First-principles data

| Crystal | Space group | Case | observed | Functional | Volume [Å³ per atom] |
|---|---|---|---|---|---|
| ZrTa3Si4 | Pm | - | - | DFT (LDA) | 15.2 |
| VTaZrSi6 | P2, monoclinic | uniaxial [010] strain of +0.75% | - | DFT-r2SCAN | 14.6 |
| NbTiBa2O6 | P4/mmm, tetragonal | - | - | SevenNet-l3i5 (machine-learned potential) | 13.8 |
| ScLi6Pb | R-3m, rhombohedral | - | - | PET-OMat-S (machine-learned potential) | 19.8 |
| In2CdMg2SiO8 | Cm, monoclinic | - | - | DFT-r2SCAN | 12.0 |
| ordered Ge0.75Si0.25 | P-4m2, tetragonal | (100) in-plane biaxial strain of -2% | - | DFT (LDA) | 20.5 |
| M'-TaYO4 | - | - | volume 12.22 Å³/atom (diffraction) | MACE-MPA-0+D3(BJ) (machine-learned potential) | 12.4 |
| rutile-type FeF2 | - | - | volume 12.16 Å³/atom (diffraction) | DFT-PBE | 12.5 |
| In4AsN3 | Cm, monoclinic | - | - | DFT (LDA) | 18.0 |
| AlGa2InP4 | Amm2, orthorhombic | (100) in-plane biaxial strain of -2% | - | MACE-MPA-0 (machine-learned potential) | 21.8 |
| MnCuSrF7 | C2, monoclinic | - | - | PBE+U | 13.3 |
| WMoO6 | Pmma | +1% biaxial strain in the (100) plane | - | DFT-PBE | 14.7 |
| Li2Ba | P6/mmm, hexagonal | - | - | PET-OMat-S (machine-learned potential) | 37.6 |
| ZrSi3O8 | P3, trigonal | - | - | DFT-PBEsol | 18.6 |
| Zn3CdS2Se2 | P3m1, trigonal | - | - | WC | 22.0 |
| AlCsS2 | Fd-3m, cubic | - | - | DFT-PBEsol | 32.3 |